First-principles data

Compound, Symmetry, Case, Theory, Result, measured
ordered Mg0.75Zn0.25O, No. 166, -, rigid-ion Morse (force field), lowest optical-branch frequency at the BZ center (negative for an imaginary mode) 131.7 1/cm, -
cubic barium metatitanate, -, uniaxial [001] strain of +2%, PBEsol, volume 12.8 A^3/atom, unstrained BaTiO3 (Pm-3m): volume 12.89 Å³/atom (diffraction)